Computed values

compound & symmetry & case & functional & remark & result & experimental value \\
\hline
tetragonal BaO2 & I4/mmm & - & PBEsol & - & computed direct band gap 2.064 eV & - \\
LiTaOsSn & F-43m & - & PBEsol & without LO-TO splitting & highest phonon wavenumber at q = 0 (without LO–TO splitting) 414 cm^-1 & - \\
LiAg2NbS4 & P-42m & - & r2SCAN & - & cell volume per atom 27.5 Å³/atom & - \\
K3HF2 & P-3m1 & - & LDA & - & B_0 32 GPa & - \\
ZrHf2Ru & P4mm & - & r2SCAN+SOC & - & cell volume per atom 19.7 Å³/atom & - \\
Ni4Au & R-3m & pressure: 2 GPa & HSEsol & doubtful: the cell isn't fully relaxed & computed VBM–CBM gap 0.00 eV & - \\
tetragonal YSi2 & - & (110) in-plane biaxial strain of +3%, no out-of-plane cell relaxation & optB88-vdW & - & electronic DOS in a window of about ±0.2 eV centered on the Fermi energy 0.359 states/eV per atom; strain energy per atom 19.71 meV atom⁻¹; mean in-plane normal stress in the tension-positive convention 5.061 GPa & - \\
SrPdCl4 & I4/mcm & - & TM & - & cell volume per atom 25.0 Å³/atom & - \\
Ti2InC MAX phase & - & under uniaxial strain of -1.5% in the [0001] direction & LDA & - & cell volume per atom 14.2 Å³/atom & - \\
Ti2TaMo3 & Pm & - & SOGGA & - & electronic DOS in a window of about ±0.4 eV centered on the Fermi energy 0.918 states/eV per atom & - \\
Na2CdGeS4 & I-42m & - & r2SCAN & - & ΔE_f -0.94 eV per atom & - \\
Pb2SeTe & Pmm2 & under uniaxial strain of +2.4% in the [010] direction & PET-MAD-S 1.6 (machine-learned potential) & - & lowest Γ-point phonon frequency excluding acoustic modes (imaginary reported as negative) -58.00 cm^-1 & - \\
La2Al2O2Se3S & Pmc21 & - & PBEsol & - & shear sound speed (polycrystalline) 2.738 km s⁻¹; Debye temperature from elastic constants 340.6 K & - \\
InBiSe & P21/m & - & r2SCAN+D3(BJ) & - & cell volume per atom 33.2 Å³/atom & - \\
CoB & P-6m2 & - & r2SCAN & - & cell volume per atom 8.2 Å³/atom & CoB (Pnma): volume 7.86 Å³/atom (diffraction) \\
TiMoNi & I4mm & - & r2SCAN & - & in-plane ρλ product 10.25 10⁻¹⁶ Ω m²; ρλ along the c-axis 16.53 10⁻¹⁶ Ω m² & - \\